Calculated properties

PBEsol+SOC run on Ni₃Cu₃Sn₂ (Pmmm, no. 47) finished: density of states within about 0.2 eV of the Fermi level = 0.539 states/eV per atom
DFT-PBEsol run on SrAgAl₃Ga₃ (P4mm, no. 99) finished: calculated band gap = 0.0 eV
SOGGA run on ZrSe (P6₃/mmc, no. 194) finished: formation energy = -1.4 eV/atom
DFT-PBEsol run on W₂Co₃Ag₃ (Amm2, no. 38), under 2.5 GPa pressure finished: density of states within about 0.2 eV of the Fermi level = 1.004 states/eV per atom
MACE-MPA-0 (machine-learned potential) run on Mg₄IrPdIn₂ (P6̄m2, no. 187) finished: formation energy = -0.4 eV/atom
DFT (r2SCAN) run on YSc₂In₂N₅ (R3m, no. 160), +0.5% [0001] uniaxial strain finished: mean electron effective mass = 0.42 m_e
DFT (r2SCAN) run on FeCo₅Li₂ (I4/mmm, no. 139) finished: density of states within about 0.2 eV of the Fermi level = 0.782 states/eV per atom, spin polarisation near the Fermi level = -69.88 %, largest spin moment on one atom = 2.745 μB
MACE-MPA-0 (machine-learned potential) run on KLiNb₂S₆ (R3, no. 146), (101̄0) plane strained biaxially by +2% finished: energy relative to the unstrained cell = 2.847 meV/atom, mean in-plane stress, positive in tension = 0.843 GPa
DFT (LDA) run on Y2STeH2 (P-3m1) finished: volume = 16 Å³/atom
evGW0@PBEsol run on Rb₂CuAuCl₂Br₄ (I4/mmm, no. 139), under 1 GPa pressure finished: calculated smallest direct gap = 0.959 eV
MS-PBEl run on HfO₂ (Pbcn, no. 60), -0.75% [001] uniaxial strain finished: volume = 12 Å³/atom; vs lab value: unstrained HfO2 (P21/c): volume = 11.53 Å³/atom (diffraction)
r²SCAN+rVV10 run on CSe2 (Pa-3), at 1.5 GPa finished: volume = 26 Å³/atom
DD-RSH-CAM run on CsNaBi2Ti4O12 (Amm2), -1.5% biaxial strain in the (001) plane finished: calculated smallest direct gap = 5.267 eV
DFT (r2SCAN) run on LaRuCrSi₂ (I4̄m2, no. 119) finished: density of states within about 0.2 eV of the Fermi level = 0.437 states/eV per atom, spin polarisation near the Fermi level = -1.51 %, largest spin moment on one atom = 2.808 μB, orbital moment of the most magnetic element = 0.006 μB
SevenNet-0 (machine-learned potential) run on Sc₂Sn₃N₄ (P3̄m1, no. 164) finished: volume = 15 Å³/atom
MACE-MPA-0 (machine-learned potential) run on CaSnN₂ (P4/nmm, no. 129) finished: volume = 16 Å³/atom
DFT-PBEsol run on Sr2Fe2OSe2F2 (I4/mmm), spins ferromagnetic finished: volume = 17 Å³/atom
mBEEF run on PNO₂Br₆ (C2/m, no. 12) (remark: doubtful: it includes the strain energy of another functional's geometry) finished: formation energy = 0.0 eV/atom
HSE06@PBE run on GeSi2O6 (C222), +1.6% biaxial strain in the (001) plane finished: calculated band gap = 6.6 eV
hybrid DFT (HSE06) run on BiPO₄ (Cmcm, no. 63) finished: onset of strong absorption (10 per μm) = 5.109 eV, reflectance at 589 nm = 10.06 %, refractive index at 589 nm = 1.929, extinction coefficient at 589 nm = 0.000, refractive index at 193 nm = 2.149, extinction coefficient at 193 nm = 0.725
r²SCAN+rVV10 run on C₁₀H₆B₂F₄N₄ (C2/m, no. 12) finished: volume = 10 Å³/atom; vs lab value: volume = 10.73 Å³/atom (150 K, diffraction)
SevenNet-0 (machine-learned potential) run on SrBi₂PbO₆ (R3, no. 146) finished: shear modulus (Hill average) = 15.45 GPa, Young's modulus (Hill average) = 42.99 GPa, elastic constant C11 = 102.1 GPa, elastic constant C12 = 78.86 GPa, elastic constant C13 = 42.92 GPa, elastic constant C33 = 78.33 GPa
WC run on Y₅NiTe₄ (I4/m, no. 87) finished: density of states within about 0.2 eV of the Fermi level = 0.745 states/eV per atom
DFT-PBEsol run on MgHg₅S₃Te₃ (P3m1, no. 156) finished: volume = 30 Å³/atom
HISS run on A15 V₃Ge, applied [110]–[001] shear of +5.4% finished: calculated band gap = 0.0 eV; vs lab value: unstrained V3Ge (Pm-3n): band gap = 0 eV (a metal, no gap)
EAM (force field) run on Co2Pt3Ni2 (R3m) finished: shear modulus (Hill average) = 63.04 GPa, Young's modulus (Hill average) = 171.2 GPa, elastic constant C11 = 297.9 GPa, elastic constant C12 = 162.3 GPa, elastic constant C13 = 144.1 GPa, elastic constant C33 = 313.1 GPa
DFT (r2SCAN) run on MgLiCuSiSTe3 (P1) finished: calculated band gap = 1.5 eV
DFT (r2SCAN) run on LaPdAl (Pnma, no. 62) finished: volume = 22 Å³/atom
HSE06+D3(BJ) run on C₃₄H₂₀F₄O₂ (P1̄, no. 2) (remark: without LO-TO splitting) finished: highest zone-center phonon frequency = 3265 cm-1
DFT (LDA) run on Mn₇Ru (Im3̄m, no. 229) finished: net magnetic moment = 0.6 μB/atom
DFT-PBEsol run on Ga₅AlP₅As (P3m1, no. 156) finished: volume = 21 Å³/atom
SevenNet-l3i5 (machine-learned potential) run on Sn₃Ge₁₂Si (R3m, no. 160), (0001) plane strained biaxially by -0.8% finished: volume = 25 Å³/atom